Computed values

[AM05] In2V2O7 [C2/m], Pb substituting for In, 25% Pb: calculated widest gap near the Fermi level = 0.952 eV, calculated gap between filled and empty levels = 0.000 eV
[WC] orthorhombic Ti3S [Cmcm, no. 63], (110) surface plane, film thickness 9.4 Å: calculated band gap = 0.00 eV [measured: bulk Ti3S (phase not stated): band gap 0 eV (metallic, no gap)]
[BEEF-vdW] tetragonal Sc3Co2Pd [P4/mmm, no. 123], (110) surface plane, film thickness 6.7 Å (remark: doubtful: it includes the strain energy of another functional's geometry): surface energy = 1.60 J/m²
[SOGGA11] Pd12Ag3Ge [P4/mmm], neutral Ge-on-Pd antisite (site 2 of 5), 32-atom cell: density of states within about 0.4 eV of the Fermi level = 0.807 states/eV per atom
[DFT-HSE06] tetragonal Pt4Pd4Bi [I4/mmm, no. 139], (110) surface plane, film thickness 12.0 Å: calculated band gap = 0.00 eV
[DFT-PBEsol] tetragonal Sc2PdAg [P4/mmm, no. 123], (110) surface plane, film thickness 7.0 Å (remark: doubtful: the k-mesh, or the interpolation on it, may be too coarse): density of states within about 0.2 eV of the Fermi level = 0.934 states/eV per atom
[TM] Mg4RhNi [I422], (100) surface, 6.2 Å film: work function = 3.50 eV
[DFT-PBEsol] Ti4Ga2CN [P-3m1], V substituting for Ti (next to 3 C), 1 in 16: substitution energy = 0.43 eV
[r2SCAN+rVV10] inverse perovskite Ba3GeO [Pnma, no. 62], (100) surface plane, film thickness 7.5 Å: surface energy = 0.52 J/m²
[DFT-PBEsol] tetragonal Mn8Co [I4/mmm, no. 139], (101) surface plane, film thickness 12.5 Å (remark: doubtful): density of states within about 0.2 eV of the Fermi level = 1.359 states/eV per atom, spin polarisation near the Fermi level = 3.05 %, largest spin moment on one atom = 2.632 μB
[DFT-PBEsol] ZrMnGe [I4/mmm]: energy of formation = -0.62 eV per atom
[TM] CsMgBi [P4/nmm], (100) surface, 12.5 Å film (remark: doubtful: it includes the strain energy of another functional's geometry): surface energy = 0.41 J/m²
[DFT-PBEsol] tetragonal Au5Cu3 [P4/mmm, no. 123], (110) surface plane, film thickness 4.0 Å: work function = 5.23 eV
[DFT-HSE06] hexagonal BaPtZn [P63/mmc, no. 194], substitutional Al on the Zn site (Al_Zn), 1/12 substitution: substitution energy = -0.25 eV
[DFT-PBEsol] trigonal Cs3Bi2Cl9 [P321, no. 150], substitutional Pb on the Bi site (Pb_Bi), 1/4 substitution: calculated widest gap near the Fermi level = 2.523 eV, calculated gap between filled and empty levels = 0.050 eV [measured: undoped Cs3Bi2Cl9 (Pnma): optical gap 3.28 eV (spectroscopic ellipsometry)]
[DFT-HSE06] wolframite-type ScNbO4 [P2/c, no. 13], substitutional Li on the Sc site (Li_Sc), 1/8 substitution: calculated widest gap near the Fermi level = 3.128 eV, calculated gap between filled and empty levels = 1.868 eV, net spin moment of the cell = 2 μB, largest spin moment on one atom = 0.809 μB [measured: undoped ScNbO4 (monoclinic wolframite-type, P2/c): band gap 4.8 eV (powder, UV-vis diffuse reflectance)]